compound & symmetry & system & theory & remark & result & measured \\
\hline
rock-salt ScSb & Fm-3m & +0.5% biaxial strain in the (110) plane & DFT (PBEsol) & - & average DOS within approximately ±0.2 eV of the Fermi level 0.184 states/eV per atom; ⟨vF⟩ 6.866 10⁵ m/s; intraband plasma frequency ωp (isotropic average) 2.994 eV; orientation-averaged ρλ product 38.36 10⁻¹⁶ Ω m²; strain energy per atom 0.485 meV per atom; mean in-plane normal stress in the tension-positive convention 0.639 GPa & - \\
Al₂As₂InSb & I4̄m2, #119 & - & PET-OMAD-S (machine-learned potential) & - & bulk modulus 57 GPa & - \\
ZnTe (zinc telluride) & - & (001) in-plane biaxial strain of +1%, no out-of-plane cell relaxation & DFT (PBEsol) & - & average nearest-neighbor distance ⟨dNN⟩ 2.644 Å; minimum first-shell distance around Te 2.644 Å; largest Te–ligand distance in the first coordination shell 2.644 Å & - \\
NaCl-type indium monotelluride & - & - & DFT (PBEsol) & - & electron-phonon mass enhancement parameter λ 0.634; electronic MFP λe (T = 300 K) 6.617 nm & electron–phonon coupling constant = 0.63 (cubic rocksalt, by McMillan's formula, specific heat with McMillan formula) \\
AlCNW & P3m1, #156 & - & PET-MAD-S 1.6 (machine-learned potential) & - & polycrystalline shear modulus in the Voigt-Reuss-Hill approximation 90.40 GPa; Young's modulus (Voigt–Reuss–Hill average) 239.8 GPa; c11 371.1 GPa; c12 160.2 GPa; c13 124.9 GPa; c33 519.5 GPa & - \\
rock-salt potassium bromide & - & - & PET-OMAD-S (machine-learned potential) & - & vL (polycrystal) 3.001 km s⁻¹; transverse wave speed cT in a polycrystalline solid 1.670 km s⁻¹; θD from elastic constants 169.1 K & longitudinal speed of sound = 3.075 km/s (isotropic speed), transverse speed of sound = 1.695 km/s (isotropic speed), Debye temperature = 174 K (calorimetric, limit T to 0 K) \\
NbC & Pm-3m & on the lattice of NbO & r2SCAN meta-GGA & - & average nearest-neighbor distance ⟨dNN⟩ 2.109 Å; mean C-site bond distance (CN = 4) 2.109 Å & - \\
delta-AlHO₂ & Pmn2₁, #31 & - & GW (G₀W₀@PBE) & - & theoretical band gap 8.83 eV & - \\
diamond cubic Si & Fd-3m & - & GFN1-xTB (tight binding) & - & volume 22.0 Å³ per atom & volume = 20.02 Å³/atom (diffraction) \\
gamma titanium aluminide & - & pressurized to 8 GPa & PET-OMAD-S (machine-learned potential) & - & polycrystalline shear modulus in the Voigt-Reuss-Hill approximation 71.97 GPa; Young's modulus (Voigt–Reuss–Hill average) 183.5 GPa; c11 212.7 GPa; c12 78.38 GPa; c13 111.5 GPa; c33 197.8 GPa & TiAl (L1_0, P4/mmm) at ambient pressure: Young's modulus = 173 GPa (298 K); TiAl (γ, P4/mmm) at ambient pressure: shear modulus = 75.7 GPa (298 K) \\
NiAs-type ZrTe & P63/mmc & - & vdW-DF-cx & - & volume 23.9 Å³ per atom & volume = 22.49 Å³/atom (diffraction) \\
hexagonal zinc sulfide & - & (112̄0) biaxial strain, ε = -3% & rev-vdW-DF2 & - & harmonic average of the effective mass of holes over crystal directions 0.416 m_0 & unstrained ZnS (P63mc): hole mass = 1.4 m_e (along c, top) \\
YPd2Si2 & I4/mmm & - & PET-OMAD-S (machine-learned potential) & - & polycrystalline shear modulus in the Voigt-Reuss-Hill approximation 52.55 GPa; Young's modulus (Voigt–Reuss–Hill average) 139.4 GPa; c11 191.0 GPa; c12 77.38 GPa; c13 118.7 GPa; c33 208.7 GPa & - \\
1T-tin disulfide & - & (0001) biaxial strain, ε = +1% & PBE+D3(BJ) & - & a 3.704 Å; lattice parameter c 5.725 Å; theoretical density 4.462 g/cm3; average nearest-neighbor distance ⟨dNN⟩ 2.592 Å; minimum first-shell distance around S 2.592 Å; largest S–ligand distance in the first coordination shell 2.592 Å & unstrained SnS2 (P-3m1): density = 4.5 g/cm³ (288 to 298 K); unstrained SnS2 (hexagonal, P-3m1): a = 3.65, c = 5.88 Å \\
gamma-CuTi & P4/nmm, #129 & (110) biaxial strain, ε = -2.4% & DFT (PBEsol) & - & theoretical band gap 0.00 eV & - \\
MgO₄Sr₃ & Pm3̄m, #221 & - & DFT (PBEsol) & - & polycrystalline shear modulus in the Voigt-Reuss-Hill approximation 65.06 GPa; Young's modulus (Voigt–Reuss–Hill average) 160.8 GPa; maximum zone-centre vibrational frequency of the computational cell 369.2 1/cm; Poisson's ratio νH in the Hill approximation 0.236; vL (polycrystal) 6.309 km s⁻¹; transverse wave speed cT in a polycrystalline solid 3.710 km s⁻¹ & - \\
rock-salt tin antimonide & - & - & DFT (PBEsol) & - & electrical resistivity at 300 K 9.2 μΩ cm & SnSb (phase not stated): resistivity = 28.4 μΩ cm (298 K) \\
S₄SnTi & I4̄, #82 & - & DFT (PBEsol) & without LO-TO splitting & maximum zone-center phonon frequency (no LO-TO splitting) 421 1/cm & - \\
LiISe3 & P63 & - & SevenNet-0 (machine-learned potential) & - & ΔHf -0.37 eV per atom & - \\
antifluorite rubidium sulfide & - & uniaxial strain ∥ [001]: +2.25% & PW91 & - & conduction-band effective mass 0.34 m_0 & - \\
AlN (aluminum nitride) & - & - & PBE0 & - & theoretical smallest direct gap 6.425 eV & band gap = 6.19 eV (7 K) \\
vacancy-ordered double perovskite Cs2SnCl6 & Fm-3m & +1% biaxial strain in the (001) plane, other dimensions held & HSE06@PBE & - & theoretical smallest direct gap 4.049 eV & unstrained Cs2SnCl6 (Fm-3m): optical gap = 4.89 eV (powder, diffuse reflectance) \\
TaW₇ & Pm3̄, #200 & - & r2SCAN meta-GGA & - & electrical resistivity at 300 K 22.1 μΩ cm & - \\
ordered Ga₀.₅Al₀.₅P & P4̄m2, #115 & - & PET-OMat-S (machine-learned potential) & - & volume 20.9 Å³ per atom & - \\
vacancy-ordered double perovskite Cs2TeBr6 & Fm-3m & - & PET-OMat-S (machine-learned potential) & - & volume 40.8 Å³ per atom & volume = 35.85 Å³/atom (diffraction) \\
ordered Ta₀.₅Nb₀.₅N & P4/mmm, #123 & - & DFT (PBEsol) & - & volume 10.5 Å³ per atom & - \\
As₂BGa & P4̄m2, #115 & ε = -3.6% along [110], all other strain components zero & DFT (PBEsol) & - & average nearest-neighbor distance ⟨dNN⟩ 2.182 Å; minimum first-shell distance around As 2.121 Å; largest As–ligand distance in the first coordination shell 2.366 Å & - \\
ordered Cd₀.₇₅Hg₀.₂₅Te & P4̄3m, #215 & - & DFT-LDA & - & energy of mixing ΔE_mix (reference states: CdTe and HgTe, both in space group F4̄3m) 3.317 meV per atom & - \\
beta-brass (CuZn) & Pm3̄m, #221 & (111) biaxial strain, ε = -1% & r2SCAN meta-GGA & - & average DOS within approximately ±0.2 eV of the Fermi level 0.234 states/eV per atom; ⟨vF⟩ 13.93 10⁵ m/s; intraband plasma frequency ωp (isotropic average) 9.905 eV; intraband plasma frequency ωp (E ∥ ab) 9.919 eV; c-axis unscreened plasma energy 9.879 eV; orientation-averaged ρλ product 7.087 10⁻¹⁶ Ω m² & - \\
zinc-blende cadmium sulfide & F4̄3m, #216 & pressurized to 2 GPa & DFT (PBEsol) & - & a 5.760 Å; theoretical density 5.022 g/cm3; average nearest-neighbor distance ⟨dNN⟩ 2.494 Å; minimum first-shell distance around S 2.494 Å; largest S–ligand distance in the first coordination shell 2.494 Å; (V − V0)/V0 -2.929 % & CdS (cubic, F-43m) at ambient pressure: density = 4.82 g/cm³; CdS (zincblende, F-43m) at ambient pressure: a = 5.833 Å \\
calcite-type zinc carbonate & - & - & DFT (PBEsol) & - & polycrystalline shear modulus in the Voigt-Reuss-Hill approximation 54.72 GPa; Young's modulus (Voigt–Reuss–Hill average) 144.2 GPa; c11 257.1 GPa; c12 117.2 GPa; c13 82.35 GPa & - \\
hexagonal vanadium disilicide & - & - & DFT (PBEsol) & - & theoretical density 4.760 g/cm3; average nearest-neighbor distance ⟨dNN⟩ 2.472 Å; a 4.526 Å; lattice parameter c 6.319 Å; mean V-site bond distance (CN = 10) 2.562 Å & density = 4.7 g/cm³ (hexagonal), a = 4.571, c = 6.372 Å \\